Calculated properties

## orthorhombic VRh2Pt (Ama2)
vdW-DF3-opt2 results
cell volume per atom: 13.8 Å³/atom

## trigonal In3Al3P2Sb4 (P3m1)
r2SCAN results
cell volume per atom: 29.1 Å³/atom

## rhombohedral Ni4Au (R-3m), at a pressure of 8 GPa
MS1 results
remark: doubtful: the cells may be in different spin or electronic states, so their differences needn't come from the stated change
DOS within ~0.2 eV of E_F: 0.902 states/eV per atom
spin polarization near E_F: -66.94 %
highest spin moment of any atom: 0.834 μB

## rhombohedral AlCl3 (R-3), at a pressure of 3 GPa
HSE06+D3(BJ) results
cell volume per atom: 19.6 Å³/atom
measured: AlCl3 (C2/m) at ambient pressure: volume = 22.09 Å³/atom (diffraction)

## cubic TiHfCr4 (F-43m)
MACE-MPA-0 (machine-learned potential) results
polycrystalline shear modulus in the Voigt-Reuss-Hill approximation: 45.48 GPa
aggregate Young's modulus Y (VRH): 125.5 GPa
elastic modulus C11: 209.4 GPa
elastic modulus C12: 155.3 GPa
elastic modulus C44: 64.44 GPa
Poisson's ratio from the Hill-averaged bulk and shear moduli: 0.379

## TaNi2Ga (Fm-3m)
PBEsol results
bulk modulus: 215 GPa

## monoclinic Na2Ga2Se3Te (C2)
PBEsol results
cell volume per atom: 27.6 Å³/atom

## rhombohedral Ba4MgSe5 (R-3m)
HSE06 results
cell volume per atom: 32.9 Å³/atom

## trigonal In2AlNAs2 (P3m1)
PET-OMAD-S (machine-learned potential) results
cell volume per atom: 21.9 Å³/atom

## tetragonal GeS2 (I-42d), at a pressure of 4 GPa
r2SCAN results
remark: without LO-TO splitting
highest-frequency Γ mode without LO–TO splitting: 418 cm^-1

## CsNa2LaBr6 (R3)
PBEsol results
ΔH_f: -1.90 eV/atom

## monoclinic TaNbAs2 (Pc)
PBEsol results
polycrystalline shear modulus in the Voigt-Reuss-Hill approximation: 99.64 GPa
aggregate Young's modulus Y (VRH): 253.3 GPa
maximum zone-centre phonon frequency ω_max of the modelled cell: 294.5 cm^-1
formation energy referenced to the I41md phases of NbAs and TaAs: -2.011 meV atom⁻¹
Poisson's ratio from the Hill-averaged bulk and shear moduli: 0.271
longitudinal wave velocity of the polycrystalline aggregate: 5.557 km/s

## VPt2Ag (P4/mmm)
PBEsol results
cell volume per atom: 14.8 Å³/atom

## La2Rh3Pt (R-3m)
r2SCAN results
ρ: 11.41 g/cm3
mean distance to the closest neighbouring atom: 2.866 Å
a: 5.460 Å
length of lattice vector c: 13.22 Å
average of the 6 shortest interatomic distances from the Pt site: 2.709 Å

## tetragonal MgV2Ga4 (I4/mmm)
HSE06 results
DOS within ~0.2 eV of E_F: 0.301 states/eV per atom

## monoclinic SrPtP2 (P2/m)
PET-OMAD-S (machine-learned potential) results
polycrystalline shear modulus in the Voigt-Reuss-Hill approximation: 35.56 GPa
aggregate Young's modulus Y (VRH): 92.31 GPa
Poisson's ratio from the Hill-averaged bulk and shear moduli: 0.298
longitudinal wave velocity of the polycrystalline aggregate: 4.299 km/s
transverse acoustic velocity v_T in polycrystalline form: 2.306 km/s
θ_D^el: 276.2 K

## cubic LiSc3Pd4 (Im-3m)
PBEsol results
ΔH_f: -0.77 eV/atom

## tetragonal BaAg2Se2 (I4/mmm)
r2SCAN results
remark: without LO-TO splitting
highest-frequency Γ mode without LO–TO splitting: 165 cm^-1

## Mo2N (P-31m), on the lattice of Ta2N
PBEsol results
remark: without LO-TO splitting
highest-frequency Γ mode without LO–TO splitting: 527 cm^-1

## monoclinic Cu2InGaO4 (P2/m)
r2SCAN results
polycrystalline shear modulus in the Voigt-Reuss-Hill approximation: 50.04 GPa
aggregate Young's modulus Y (VRH): 135.5 GPa
Poisson's ratio from the Hill-averaged bulk and shear moduli: 0.354
longitudinal wave velocity of the polycrystalline aggregate: 5.918 km/s
transverse acoustic velocity v_T in polycrystalline form: 2.813 km/s

## orthorhombic Ag5Al3 (Cmmm)
r2SCAN results
ΔH_f: -0.02 eV/atom

## trigonal VWSi2C4 (P3m1)
r²SCAN+SOC results
DOS within ~0.2 eV of E_F: 0.311 states/eV per atom

## trigonal Ca2SnTe3 (P-3m1)
r2SCAN results
cell volume per atom: 32.8 Å³/atom

## trigonal BaInSiH (P3m1)
SCAN results
calculated energy gap: 0.74 eV